Simulation summary

## C54-TiSi$_2$
PBEsol results
electrical resistivity at 300 K: 10.8 uOhm cm
experiment: resistivity 15 μΩ cm (C54)

## hafnium tantalum oxide Hf$_3$TaO (#221)
SOGGA results
lowest optical phonon frequency at Γ (imaginary shown as negative): 121.4 cm-1

## ordered Cd$_{0.8}$Hg$_{0.2}$Se (#160), pressure: 8 GPa
PBEsol results
remark: without LO-TO splitting
highest optical phonon frequency at Γ: 227 cm-1

## manganese niobium oxide MnNb$_2$O$_6$ (#12)
PBEsol+U results
computed band-gap energy: 2.08 eV

## Ag$_2$SeI$_4$ (#87)
r²SCAN results
computed minimum direct band gap: 1.692 eV

## α-PbO2-type SnO$_2$
LAK results
computed band-gap energy: 2.50 eV
experiment: SnO2 (Pbcn): band gap 3.74 eV (film, optical transmission)

## beryllium zinc selenide BeZn$_4$Se$_5$ (#119)
PBEsol results
K$_0$: 68 GPa

## ZnGa$_2$GeO$_6$ (#146)
SevenNet-0 (machine-learned potential) results
remark: without LO-TO splitting
highest optical phonon frequency at Γ: 656 cm-1

## Al$_3$Hg$_3$S$_3$IBr$_2$ (#157)
r²SCAN results
harmonic mean of the directional hole effective masses: 0.496 m0
polycrystalline shear modulus in the Voigt-Reuss-Hill approximation: 9.92 GPa
modulus of elasticity (Hill average): 25.17 GPa
highest Γ-point phonon frequency of the simulation cell: 493.8 cm-1
Poisson's ratio ν$_H$ in the Hill approximation: 0.269

## LaYGaSn intermetallic (#38)
PBEsol results
K$_0$: 65 GPa

## B20 PtAl (P213)
optPBE-vdW results
cell volume per atom: 15.0 Å³ per atom

## vanadium gallium fluoride VGaF$_6$ (#148), (0001) plane strained biaxially by +1.5%
PBEsol results
net magnetization: 0.25 μ_B/atom